First-principles data

| Compound | Space group | Case | lab value | Method | Result |
|---|---|---|---|---|---|
| Sb₂O₅ | Cmcm | F_O (site 3 of 3), 1 in 30 | - | PBE+D3(BJ) | a 4.002 Å; b-axis lattice constant 10.32 Å; length of lattice vector c 9.779 Å; ⟨dNN⟩ (dopant site, 3-fold coordination) 2.318 Å; ΔV_atom/V_atom 2.244 % |
| Sn₃TeSe₅ | - | free-standing 2D crystal | - | r2SCAN | a 6.727 Å; b-axis lattice constant 11.66 Å; mean distance to the closest neighbouring atom 2.736 Å; height difference Δz between the highest and lowest atoms 3.372 Å; avg. distance from Te to its 3 NNs 2.910 Å |
| NiSi2 | - | (111) film, about 12 Å thick | - | PBEsol | a 3.810 Å; mean distance to the closest neighbouring atom 2.311 Å; height difference Δz between the highest and lowest atoms 10.66 Å |
| AlCu₂GaO₄ | P3̄m1 | In_Ga, 1 in 4 | - | PBEsol | a 2.955 Å; length of lattice vector c 11.39 Å; ⟨dNN⟩ (dopant site, 6-fold coordination) 2.109 Å; ΔV_atom/V_atom 3.242 % |
| TaNbWSi₆ | P2 | In_Si (next to 1 Nb, 9 Si, 1 Ta and 3 W), 1 in 24 | - | PBEsol | a 4.730 Å; b-axis lattice constant 6.554 Å; length of lattice vector c 4.760 Å; ⟨dNN⟩ (dopant site, 14-fold coordination) 2.875 Å; ΔV_atom/V_atom 1.807 % |
| InAg₃O₂ | R3̄m | Ni_In, 1 in 4 | - | PBE | a 6.522 Å; length of lattice vector c 9.297 Å; ⟨dNN⟩ (dopant site, 2-fold coordination) 1.788 Å; ΔV_atom/V_atom -5.162 % |
| Sn2Si3C5 | P3m1 | - | - | PBE | a 3.297 Å; length of lattice vector c 13.60 Å; density 4.953 g/cm³; mean distance to the closest neighbouring atom 1.963 Å; avg. distance from C to its 4 NNs 2.029 Å |
| ordered Hf₀.₅Zr₀.₅O₂ | - | (001) thin film, about 8 Å thick ({101} on the underlying tetragonal axes) | - | PBEsol | a 4.838 Å; b-axis lattice constant 5.816 Å; mean distance to the closest neighbouring atom 2.009 Å; height difference Δz between the highest and lowest atoms 6.826 Å |
| Sn3PtS6Se2 | P1 | I substituting for Se (next to 1 Pt and 2 Sn), 1 in 4 | - | PBE+D3(BJ) | a 3.703 Å; b-axis lattice constant 6.394 Å; length of lattice vector c 12.04 Å; ⟨dNN⟩ (dopant site, 3-fold coordination) 2.949 Å; ΔV_atom/V_atom 3.152 % |
| Mo₃Ru₅ | Pmm2 | Pb_Mo (next to 4 Mo and 8 Ru), under +3% of biaxial strain in the (001) plane ({10-10} on the underlying hexagonal axes), 1 in 12 | - | PBE | a 2.857 Å; b-axis lattice constant 9.055 Å; length of lattice vector c 4.676 Å; ⟨dNN⟩ (dopant site, 12-fold coordination) 2.878 Å; ΔV_atom/V_atom 0.702 % |
| ScAuSi | P6̄m2 | - | a = 4.212 Å (single crystal, single-crystal diffractometry) | r2SCAN | a 4.223 Å; length of lattice vector c 6.880 Å |
| demicheleite-(Cl) (BiSCl) | - | - | a = 7.75, b = 3.994, c = 9.976 Å (powder X-ray diffraction, on the paper's own axes) | PBE+D3(BJ) | a 7.778 Å; b-axis lattice constant 3.986 Å; length of lattice vector c 9.744 Å |
| In₂GaAl₂Sb₅ | Imm2 | Sn_Sb (next to 2 Al and 2 Ga), 20% Sn | - | r2SCAN | a 4.388 Å; b-axis lattice constant 22.50 Å; length of lattice vector c 6.407 Å; ⟨dNN⟩ (dopant site, 4-fold coordination) 2.697 Å; ΔV_atom/V_atom 0.321 % |
| Sn₂GeSiO₈ | Cmmm | Bi_Sn, 1 in 4 | - | PBE | a 6.495 Å; b-axis lattice constant 6.642 Å; length of lattice vector c 6.156 Å; ⟨dNN⟩ (dopant site, 6-fold coordination) 2.186 Å; ΔV_atom/V_atom 3.684 % |
| MnFeNi₂ | Pmmm | - | - | PBE | a 2.620 Å; b-axis lattice constant 3.443 Å; length of lattice vector c 5.245 Å; density 8.009 g/cm³; mean distance to the closest neighbouring atom 2.523 Å; smallest interatomic separation 2.517 Å |
| BaThBr₆ | Pmma | - | - | r2SCAN+D3(BJ) | a 9.453 Å; b-axis lattice constant 4.547 Å; length of lattice vector c 11.65 Å |